Simulation summary

CaC2-type BaO₂, -1.5% strain applied along the [110] axis
functional: r2SCAN
atomic volume: 16.5 Å³ per atom
lab value: unstrained BaO2 (I4/mmm): volume 16.33 Å³/atom (diffraction)

V₃Al (space group Cmmm)
functional: SevenNet-l3i5 (machine-learned potential)
formation energy per atom: -0.10 eV atom⁻¹

TiPtSe3Te (space group P3m1)
functional: PBEsol+DMFT
long-time d-shell moment in the paramagnet (maximum over sites): 0.166 Bohr magnetons
maximum equal-time d-shell moment: 1.473 Bohr magnetons
quasiparticle mass enhancement: 1.146

V₈Ir (space group I4/mmm)
functional: r2SCAN
formation energy per atom: -0.26 eV atom⁻¹

2H-ScCuO₂ (space group P6₃/mmc), -1% strain applied along the [1-100] axis
functional: SevenNet-0 (machine-learned potential)
atomic volume: 13.0 Å³ per atom
lab value: unstrained ScCuO2 (P63/mmc): volume 12.77 Å³/atom (50 K, diffraction)

Nb₂Cr₃Mo (space group R-3m), under biaxial strain of +1% in the (0001) plane
functional: HSE06
calculated electronic band gap: 0.00 eV

Hf₃TiC₄ (space group P4/mmm)
functional: PET-MAD-S 1.6 (machine-learned potential)
elastic stiffness coefficient c44: 161.4 GPa
ν (Hill average): 0.184
longitudinal sound velocity v_l (polycrystalline): 6.457 km/s
speed of sound (shear waves, polycrystal): 4.019 km/s
Debye temperature from elastic constants: 576.2 K

FeMoAl (space group P-3m1)
functional: LAK
remark: not the ground state; doubtful
mean density of states in a window of roughly ±0.4 eV centred on E_F: 0.551 states/eV per atom
spin polarisation of the electronic states near the Fermi level: 4.23 %
largest atomic spin magnetic moment: 2.620 Bohr magnetons

Rh2In3 (space group P-3m1), at 16 GPa
functional: r2SCAN
atomic volume: 17.4 Å³ per atom

Hg₂Ge₂P₃Sb (space group C2)
functional: PET-OMat-S+D3(BJ) (machine-learned potential)
atomic volume: 24.4 Å³ per atom

Ba₂AuP (space group R-3m)
functional: HSE06
calculated electronic band gap: 1.20 eV

ZrAuGa₂ (space group P4/mmm), under 1.5 GPa
functional: PET-MAD-S 1.6 (machine-learned potential)
remark: without LO-TO splitting
highest phonon wavenumber at q = 0 (without LO–TO splitting): 235 cm^-1

CdSiN2 (space group I-42d)
functional: r2SCAN
atomic volume: 11.8 Å³ per atom

CaSnSeO₆ (space group P312)
functional: HSE06
calculated electronic band gap: 4.24 eV

NbTaSi (space group I4/mmm)
functional: OFR2
mean density of states in a window of roughly ±0.4 eV centred on E_F: 0.538 states/eV per atom

W₃ZrTi₂N₆ (space group P4/mmm)
functional: r2SCAN+SOC
calculated electronic band gap: 0.00 eV

Cu₂B₂S₃Se (space group C2), under biaxial strain of +1% in the (001) plane
functional: r2SCAN
atomic volume: 14.9 Å³ per atom

In₃Ga₃P₅As (space group P3m1)
functional: PBEsol
formation energy per atom: -0.26 eV atom⁻¹

15R-ZnS, +3.6% strain applied along the [11-20] axis
functional: Stillinger-Weber (force field)
atomic volume: 20.0 Å³ per atom
lab value: unstrained ZnS (15-layer polytype, R3m): volume 19.85 Å³/atom (diffraction)

VZn₃Cu₂ (space group P4/mmm)
functional: MS-PBEl
mean density of states in a window of roughly ±0.2 eV centred on E_F: 0.430 states/eV per atom

MgSc₂SnO₆ (space group R3), under 12 GPa
functional: HSE06
calculated electronic band gap: 6.03 eV

Zn₂STe (space group P-4m2), +0.8% strain applied along the [001] axis
functional: HSE06
calculated electronic band gap: 1.92 eV
lab value: unstrained ZnS0.5Te0.5 (alloy): band gap 2.36 eV

Fe₂CoIr₆ (space group P-31m), ε_biax = +4.5% in the (0001) plane, all other strains zero
functional: WC
mean density of states in a window of roughly ±0.2 eV centred on E_F: 1.075 states/eV per atom
spin polarisation of the electronic states near the Fermi level: -10.44 %
largest atomic spin magnetic moment: 2.742 Bohr magnetons

Sr₃Ag₂Mg₂P₄ (space group P-3m1)
functional: r2SCAN+SOC
atomic volume: 23.3 Å³ per atom